With r²SCAN, we obtain for CaMgAu2Si (I-4m2) a formation energy of -0.56 eV per atom.
Calculations on LiGaSi (P6_3/mmc) with DFT-LDA (remark: doubtful: it includes the strain energy of another functional's geometry) yield a formation energy of -0.08 eV per atom.
With DFT-LDA, we obtain for N (P-1) an average volume per atom of 16.2 Å^3/atom.
Calculations on InB4P5 (Imm2) with GGA-PBEsol yield a lowest zone-centre optic mode frequency (negative when imaginary) of 65.04 cm^-1.
Calculations on Au2SiS3 (Cc) with vdW-DF-C09 yield a CBM effective mass of 0.48 mₑ.
Calculations on SrCaMgAsSb (Cmc2_1) with HSE yield a formation energy of -1.14 eV per atom.
With GGA-PBEsol, we obtain for Al2PAs (P3m1) (+3% uniaxial strain along [0001], other dimensions held) a lowest zone-centre optic mode frequency (negative when imaginary) of 88.61 cm^-1, an average high-frequency dielectric constant of 9.047 and a polarization-averaged long-wavelength refractive index of 3.008.
With DFT-LDA, we obtain for Hg3BeSe2Te2 (Pmm2) (remark: doubtful: it includes the strain energy of another functional's geometry) a formation energy of -0.21 eV per atom.
Calculations on ordered CdS0.25Te0.75 (Pmn2_1) with SevenNet-l3i5 (machine-learned potential) yield a formation energy of -0.50 eV per atom.
Calculations on Cr5Cu (Cmmm) with rev-vdW-DF2 yield an electronic DOS in a window of about ±0.2 eV centered on the Fermi energy of 0.963 states/eV per atom.
Calculations on ordered Mg0.25Hg0.25Zn0.5Te (P-4m2) with SevenNet-l3i5 (machine-learned potential) yield a G_Hill of 15.51 GPa, an E_VRH of 41.06 GPa, an elastic stiffness coefficient c11 of 64.03 GPa, an elastic stiffness coefficient c12 of 18.80 GPa, an elastic stiffness coefficient c13 of 33.04 GPa and an elastic stiffness coefficient c33 of 51.77 GPa.
With GGA-PBEsol, we obtain for Rb3TaS2Se2 (Fmm2) a bulk modulus B of 16 GPa.
With vdW-DF, we obtain for Ba3SrTa2Se9 (P-3m1) an average volume per atom of 32.4 Å^3/atom.
With HSE12s, we obtain for ZrRh2Li (P4/mmm) an average volume per atom of 14.7 Å^3/atom.
In experiments on RuAl (Pm-3m), the volume is 13.39 Å³/atom (diffraction). Calculations on RuAl (Pm) with MACE-MPA-0 (machine-learned potential) yield an average volume per atom of 13.9 Å^3/atom.
With PET-OMat-S (machine-learned potential), we obtain for BaAgSn (P4/nmm) a bulk modulus B of 31 GPa.
Calculations on NaAlAsH (P6_3mc) (at a pressure of 9 GPa) with r²SCAN yield a lowest zone-centre optic mode frequency (negative when imaginary) of 87.24 cm^-1, an average high-frequency dielectric constant of 6.060, a polarization-averaged long-wavelength refractive index of 2.462 and a birefringence (ne − no) of -0.380.
With GGA-PBEsol, we obtain for NaYIn2Br6 (R3) an average volume per atom of 33.5 Å^3/atom.
Calculations on InSiS3 (C2/m) with MACE-MPA-0+D3(BJ) (machine-learned potential) yield an average volume per atom of 21.9 Å^3/atom.
Experimentally, unstrained SrRuO3 (Pnma) has an ordered moment of 1.4 μB (for Ru, neutron powder diffraction). With HSE, we obtain for tetragonal SrRuO3 (I4/mcm) ([001] axis strained by +2%, remaining dimensions unchanged) an electronic DOS in a window of about ±0.2 eV centered on the Fermi energy of 0.168 states/eV per atom, a spin polarization near the Fermi level of -99.70 %, a max. atomic spin moment ms of 1.260 μB, a strain-induced change in total energy of 4.576 meV atom⁻¹ and a longitudinal stress in uniaxial tension (+) or compression (−) of 6.051 GPa.
With r²SCAN, we obtain for ScGaCo2 (I4/mmm) an electronic DOS in a window of about ±0.4 eV centered on the Fermi energy of 0.345 states/eV per atom and a frequency of the highest optical mode at Γ in the computed cell of 307.7 cm^-1.
With DFT-LDA, we obtain for Ti2ZrNi (P4/mmm) (at the lattice parameters of Ti2NbNi) an electronic DOS in a window of about ±0.2 eV centered on the Fermi energy of 0.997 states/eV per atom and a mean Fermi velocity ⟨vF⟩ of 2.891 10⁵ m/s.
With HSE, we obtain for B2PSb (P-4m2) a theoretical band gap Eg of 1.23 eV.
With SevenNet-0+D3(BJ) (machine-learned potential), we obtain for BiGaO3 (Cm) a formation energy of -1.64 eV per atom.